Simulation summary

At the DFT (r2SCAN) level, MnP-type IrSi (Pnma) (+1.5% uniaxial strain along [010]) shows a volume of 14.3 Å3/atom. In the lab, unstrained IrSi (Pnma) shows a volume of 13.99 Å³/atom (diffraction). According to DFT-PBEsol, monoclinic Na2UO3 (C2/m, no. 12) has an average O-site bond length (6 nearest neighbors) of 2.421 Å. According to DFT-PBEsol, orthorhombic MnCu2B4 (Immm, no. 71) has a theoretical density of 6.513 g cm⁻³, a nearest-neighbor distance averaged over all atoms of 1.918 Å, an a-axis length of 2.990 Å, a lattice parameter b of 3.018 Å, a cell length c of 12.73 Å and an average Cu-site bond length (7 nearest neighbors) of 2.240 Å. According to PET-OMat-S+D3(BJ) (machine-learned potential), C6H12N2PdS4 (P-1) (remark: doubtful: it relaxed to a cell whose proportions differ from the given one's by over 8%) has a volume of 11.1 Å3/atom. According to DFT-PBEsol, Sr2TaNbN2O4 (P4cc) has a heat of formation of -2.45 eV atom⁻¹. According to r2SCAN+rVV10, rhombohedral YCuSTe (R-3m, no. 166) has an average electron effective mass of 0.66 m0. At the DFT-PBEsol level, Fe2Si (P-3m1) (+1.6% uniaxial strain along [0001], other dimensions held) shows an average DOS within approximately ±0.2 eV of the Fermi level of 0.611 states/eV per atom, a spin polarization P close to the Fermi level of 48.70 %, a largest on-site spin moment of 2.541 Bohr magnetons, a MCA energy (positive for easy-axis anisotropy) of -0.035 meV atom⁻¹, a K_MCA (> 0 for an easy axis) of -0.538 MJ/m³ and an orbital contribution to the magnetic moment of the most magnetic element of 0.015 Bohr magnetons. At the DFT-PBEsol level, tetragonal LaPd6Bi (P4/mmm, no. 123) shows a volume of 17.4 Å3/atom.